crystal & symmetry & system & experimental value & method & remark & result \\
\hline
ordered Ta$_{0.75}$Nb$_{0.25}$W & Pmmm & - & - & DFT-LDA & - & mean density of states in a window of roughly ±0.4 eV centred on E$_F$ 0.670 states/eV per atom; ΔH$_{mix}$ relative to Ta$_3$W$_5$ (Pmmm) and Ta$_3$Nb$_5$ (Pmmm) -13.15 meV per atom \\
high-temperature tetragonal niobyl phosphate & - & Va$_\text{O}^{×}$ center (next to 1 P), 28-atom host supercell & - & HSE06@PBE & - & calculated max. energy gap near E$_F$ 4.052 eV; calculated E$_{LUMO}$ − E$_{HOMO}$ 4.052 eV \\
matlockite-type SrFBr & P4/nmm & (100) surface, 6.3 Å film & - & PBE0@PBE & - & calculated minimum direct energy gap 5.514 eV \\
BiSb$_3$Se$_2$Te$_4$ & Cm & 2D sheet, thickness 1 layer & - & PBE+D3(BJ) & - & formation enthalpy -0.1 eV atom⁻¹ \\
C40 chromium disilicide & - & - & band gap 0.35 eV (C40, thermal gap, resistivity and Hall effect) & LAK & - & calculated band gap 0.7 eV \\
MnLiAs & P4/nmm & - & - & MACE-MPA-0 (machine-learned potential) & not the ground state & formation enthalpy -0.3 eV atom⁻¹ \\
CdZn4S5 & R3m & (11-20) surface, 5.8 Å film & - & PET-OMAD-S+D3(BJ) (machine-learned potential) & - & surface energy 0.7 J/m2 \\
YSc4N5 & C2/m & - & - & GGA-PBE & - & cell length a 10.78 Å; b-axis length 3.249 Å; lattice parameter c 7.972 Å \\
indium monobismuthide & P4/nmm & Sn$_\text{Bi}$ center, 12.5% Sn-doped & - & GGA-PBEsol & - & mean density of states in a window of roughly ±0.4 eV centred on E$_F$ 0.397 states/eV per atom \\
Cd2SeTe & P3m1 & Sb substituting for Te, 1 in 9 & - & GGA-PBE & doubtful: it includes the strain energy of another functional's geometry & energy of substitution 1.8 eV \\
ScAlN2 & Pmmn & - & - & GGA-PBEsol & - & average volume per atom 10 A^3/atom \\
ordered Mg$_{0.5}$Zn$_{0.5}$S & P$\bar{4}$m2 & - & - & GW (G₀W₀@PBE) & - & calculated band gap 3.8 eV \\
CaPbB4C4 & I422 & - & - & HSE & doubtful: it includes the strain energy of another functional's geometry & ΔH$_{mix}$ relative to CaB$_2$C$_2$ (I4/mcm) and PbB$_2$C$_2$ (I4/mcm) 15.87 meV per atom \\
Cu$_2$BaAs$_2$ & - & film, in (101) orientation,, ca. 8 Å thick, in the ordered crystal's own setting, outermost As sites occupied by Bi & - & optB88-vdW & - & calculated band gap 0.0 eV \\
BiSbI$_6$ & P312 & 2D sheet, 2-layer slab & - & PBE+D3(BJ) & - & E$_{vac}$ − E$_{CBM}$ 4.0 eV \\
AlB$_3$N$_4$ & - & 2D sheet & - & rVV10 & - & E$_{vac}$ − E$_{CBM}$ 1.8 eV \\
Zn$_2$CdMgTe$_4$ & Cm & - & - & GGA-PBE & - & cell length a 14.91 Å; b-axis length 4.495 Å; lattice parameter c 7.834 Å; volumetric mass density 4.994 g cm⁻³; average distance from each atom to its closest neighbor 2.718 Å; interaxial angle β in the conventional cell 99.83 ° \\
(0001)-oriented Au$_3$Sc surface & P6$_3$/mmc & thickness t = 9.6 Å & - & GGA-PBEsol & doubtful: it includes the strain energy of another functional's geometry & surface energy 1.3 J/m2 \\
TiWSi4 & F222 & neutral Si vacancy (next to 9 Si, 3 Ti and 2 W), 36-atom cell, from the pure elements & - & GGA-PBEsol & - & E$_f$ 1.7 eV \\
(110)-oriented diamond cubic elemental silicon surface & Fd$\bar{3}$m & H-passivated thin film, t = 7.7 Å & bulk Si (Fd-3m): band gap 1.1 eV (bulk) & HSE06@PBE & - & calculated band gap 1.9 eV \\
W4S7Se & Pm & - & - & PBE+D3(BJ) & - & calculated max. energy gap near E$_F$ 0.844 eV; calculated E$_{LUMO}$ − E$_{HOMO}$ 0.844 eV \\
(100)-oriented Mo$_2$TiHfSi$_4$ surface & C2/m & thickness t = 18.8 Å & - & PET-OMAD-S (machine-learned potential) & - & surface energy 2.4 J/m2 \\
α-strontium disilicide & - & - & volume 23.26 Å³/atom (diffraction) & GGA-PBEsol & - & average volume per atom 23 A^3/atom \\
SnGeO4 & P21212 & - & - & SevenNet-l3i5 (machine-learned potential) & - & formation enthalpy -1.6 eV atom⁻¹ \\
H-phase AlTi$_2$N & - & - & - & GGA-PBE & - & mean density of states in a window of roughly ±0.4 eV centred on E$_F$ 0.447 states/eV per atom \\
CsKH2F4 & I422 & (100) surface, 8.9 Å film & - & GGA-PBEsol & doubtful: the cells may differ in a second way, such as a distortion that only some of them made, so their differences needn't come from the stated change & E$_{vac}$ − E$_{CBM}$ 1.2 eV \\
NaPt2Se3 & P63mc & Sb substituting for Se (site 2 of 2), 1 in 12 & - & vdW-DF & doubtful & net spin magnetisation per cell 0.317 μ_B; largest local magnetic moment (spin contribution) 0.075 μ_B \\
TiTa$_3$ & Cmmm & - & - & EAM (force field) & - & average volume per atom 18 A^3/atom \\
YSc2In2N5 & R-3m & neutral N vacancy (next to 6 Sc), 30-atom cell, from the pure elements & - & SevenNet-l3i5+D3(BJ) (machine-learned potential) & - & E$_f$ 4.2 eV \\
Sn$_4$Pb$_6$Se$_3$STe$_6$ & C2 & - & - & GGA-PBEsol & - & volumetric mass density 7.556 g cm⁻³; average distance from each atom to its closest neighbor 3.040 Å; cell length a 7.641 Å; b-axis length 22.04 Å; lattice parameter c 7.638 Å; interaxial angle β in the conventional cell 109.9 ° \\
Cd$_6$SSe$_3$Te$_2$ & P3m1 & - & - & DFT-LDA & - & calculated E$_{LUMO}$ − E$_{HOMO}$ 0.000 eV \\
ThCu2 & P6/mmm & - & - & r2SCAN+SOC & - & mean density of states in a window of roughly ±0.2 eV centred on E$_F$ 0.681 states/eV per atom; mean Fermi velocity ⟨v$_F$⟩ 4.009 10⁵ m/s \\